Calculated properties

Crystal; Symmetry; Case; Functional; Remark; Result; experimental value
SnGeHf2O6; -; 2D slab, in-plane strain: +0.5%, biaxial; PBEsol; doubtful; electron affinity (EA) 2.79 eV; -
Y3Sc3InN7; No. 160; -; PBEsol; doubtful: the gap is so narrow that the bands may be inverted; directional harmonic mean hole mass ⟨1/mh*⟩⁻¹ 0.639 m0; -
SrCaTa2O6; No. 121; pressurized to 12 GPa; PET-OMat-S (machine-learned potential); -; atomic volume 12.2 Å³ per atom; -
TiNbCo6; No. 123; -; SevenNet-l3i5 (machine-learned potential); -; B0 185 GPa; -
Hf3ZrSe8; -; sheet, +0.75% biaxial strain in its plane; RPBE+SOC; -; electron affinity (EA) 4.90 eV; -
SnGeO2; P4/nmm; -; rev-vdW-DF2; -; directional harmonic mean hole mass ⟨1/mh*⟩⁻¹ 1.076 m0; -
MoCu; No. 166; -; PBEsol; -; "lattice parameter a 2.643 Å; lattice parameter c 13.56 Å; mass density 9.688 g/cm³; average distance from each atom to its closest neighbor 2.643 Å"; -
Ti2SnMoS8; No. 12; +5.4% shear deformation between [010] and [100]; GFN1-xTB (tight binding); -; "density of electronic states g(E) within roughly 0.4 eV on either side of the Fermi level 0.614 states/eV per atom; strain energy per atom 4.739 meV per atom; shearing stress (τ) 1.468 GPa"; -
SiGe; No. 156; biaxial ε∥ = +2.4%, (0001) plane; GFN1-xTB (tight binding); -; lowest optical-branch frequency at the BZ center (negative for an imaginary mode) 57.78 cm^-1; -
B20 MnSi; P213; -1.6% uniaxial strain along [111]; LDA; -; "spin polarization near the Fermi level -4.94 %; largest atomic spin magnetic moment 0.537 μB; strain energy per atom 3.603 meV per atom; uniaxial stress (+ tensile, − compressive) -6.412 GPa"; unstrained MnSi (B20, P213): ordered moment 0.4 μB (for Mn, approximate, helical ordered state)
LaCu2Si2; No. 139; [110] axis strained uniaxially by +3%; PET-OMAD-S (machine-learned potential); -; "strain energy per atom 5.951 meV per atom; uniaxial stress (+ tensile, − compressive) 3.771 GPa"; -
MoPt; No. 123; -; r2SCAN; -; "density of electronic states g(E) within roughly 0.2 eV on either side of the Fermi level 0.820 states/eV per atom; avg. Fermi velocity vF 4.639 10⁵ m/s"; -
1T-ferrous chloride; No. 164; biaxial ε∥ = -2%, (0001) plane; LDA; -; "density of electronic states g(E) within roughly 0.2 eV on either side of the Fermi level 0.753 states/eV per atom; avg. Fermi velocity vF 1.553 10⁵ m/s; spin polarization near the Fermi level -100 %; largest atomic spin magnetic moment 3.465 μB"; unstrained FeCl2 (CdCl2 type, R-3m): ordered moment 4.5 μB (for Fe, extrapolated to 0 K)
GaAlSb2; No. 156; biaxial ε∥ = -3%, (11-20) plane; LDA; -; lowest optical-branch frequency at the BZ center (negative for an imaginary mode) 32.55 cm^-1; -
Cu3Au-type MnNi3; -; biaxial ε∥ = -0.75%, (001) plane; MEAM (force field); -; atomic volume 11.2 Å³ per atom; unstrained MnNi3 (Pm-3m): volume 11.60 Å³/atom (diffraction)
face-centered cubic ruthenium; -; -; PBE; -; "density of electronic states g(E) within roughly 0.2 eV on either side of the Fermi level 1.046 states/eV per atom; avg. Fermi velocity vF 7.030 10⁵ m/s"; -
WHf2SnS8; No. 12; -; PET-OMAD-S (machine-learned potential); without LO-TO splitting; ω_max(Γ) 348 cm^-1; -
NiTi2S2Se2; No. 8; -; GFN1-xTB (tight binding); doubtful: it relaxed to a cell whose proportions differ from the given one's by over 8%; atomic volume 17.6 Å³ per atom; -
GeSi7; No. 215; [111] axis strained uniaxially by +2%; GW (G0W0 from PBE); -; calculated direct band gap 0.791 eV; -
SRO; No. 140; -; MS2; -; magnetization M 0.40 μ_B/atom; SrRuO3 (perovskite): saturation moment per atom 0.32 μB (approximate, ground state)
In2Ga2Al3P7; No. 119; [001] axis strained uniaxially by -3%; LDA; -; directional harmonic mean hole mass ⟨1/mh*⟩⁻¹ 0.382 m0; -
WMo2N3; No. 12; [001] axis strained uniaxially by +2.4%; rev-vdW-DF2; -; calculated bandgap 0.00 eV; -
W6PtAl; No. 200; -; LAK; -; density of electronic states g(E) within roughly 0.2 eV on either side of the Fermi level 0.351 states/eV per atom; -
Cd2TeSe; P-4m2; -3% biaxial strain in the (001) plane; CHGNet 0.3.0 (machine-learned potential); -; lowest optical-branch frequency at the BZ center (negative for an imaginary mode) 19.76 cm^-1; -